First-principles data

Compound  Space group  Case  Theory  Remark  Result  experimental value
intermetallic ScPdAuZn  F-43m  -  MACE-MPA-0 (machine-learned potential)  without LO-TO splitting  ω_max(Γ) 186 1/cm  -
intermetallic SrHg2In2  I4/mmm  -  PBEsol+D3(BJ)  -  calculated electronic band gap 0.00 eV  -
intermetallic SrTiIrGa  F-43m  -  DFT (PBEsol)  doubtful  electron effective mass 0.93 m0  -
wurtzite cadmium monoxide  -  under uniaxial strain of -1% in the [1-100] direction  DFT (r2SCAN)  without LO-TO splitting  ω_max(Γ) 445 1/cm  unstrained CdO (rocksalt, Fm-3m): highest zone-centre phonon = 262 cm⁻¹ (infrared measurements)
LiSeAsS  Pm  -  DFT (r2SCAN)  -  Debye characteristic temperature from elastic data 278.4 K  -
ordered Ta0.25Nb0.75Ga  Cm  -  DFT (PBEsol)  -  atomic volume 16.1 A^3/atom  -
nickel disilicide  P4/mmm  -  rVV10  -  lowest optical-branch frequency at the BZ center (negative for an imaginary mode) 177.0 1/cm  -
intermetallic V4Au  I4/m  at the lattice parameters of Ta4Au  PET-OMAD-S (machine-learned potential)  without LO-TO splitting  ω_max(Γ) 179 1/cm  -